{"formula": "delafossite CrPdO₂", "xc": "revTPSS", "remark": "in its own antiferromagnetic order", "net magnetic moment μ [μB/atom]": 0.00}
{"formula": "DyFeO3", "sg": "Pnma", "xc": "DFT-r2SCAN", "remark": "in its own antiferromagnetic order; 4f moments left out", "net magnetic moment μ [μB/atom]": 0.00}
{"formula": "tetragonal pentamolybdenum trisilicide", "xc": "revTPSS", "net magnetic moment μ [μB/atom]": 0.00}
{"formula": "cubic Laves phase Fe₂Y", "xc": "DFT-r2SCAN", "net magnetic moment μ [μB/atom]": 1.22, "measured": "saturation moment per atom 0.967 μB (cubic, magnetization)"}
{"formula": "L12 Pd₃Fe", "xc": "MS2", "net magnetic moment μ [μB/atom]": 1.12, "measured": "saturation moment per atom 1.09 μB (experimental moment per formula unit)"}
{"formula": "B2 FeTi", "xc": "AM05", "net magnetic moment μ [μB/atom]": 0.00}
{"formula": "V₄KO₁₀", "sg": "Cmcm", "xc": "DFT-PBEsol", "net magnetic moment μ [μB/atom]": 0.00}
{"formula": "rutile chromium(IV) oxide", "sg": "P4₂/mnm", "xc": "rVV10", "net magnetic moment μ [μB/atom]": 0.67, "measured": "saturation moment per atom 0.667 μB (rutile)"}
{"formula": "millerite (nickel sulphide)", "xc": "r2SCAN0", "remark": "in its own antiferromagnetic order", "net magnetic moment μ [μB/atom]": 0.00}
{"formula": "MnPt", "sg": "P4/mmm", "xc": "revPBE+D3", "remark": "in its own antiferromagnetic order", "net magnetic moment μ [μB/atom]": 0.00}
{"formula": "Mn3Al2Si3O12", "sg": "Ia-3d", "xc": "DFT-PBE", "remark": "in its own antiferromagnetic order", "net magnetic moment μ [μB/atom]": 0.00}
{"formula": "CdI2-type manganous iodide", "xc": "r2SCAN+D4", "remark": "in its own antiferromagnetic order", "net magnetic moment μ [μB/atom]": 0.00}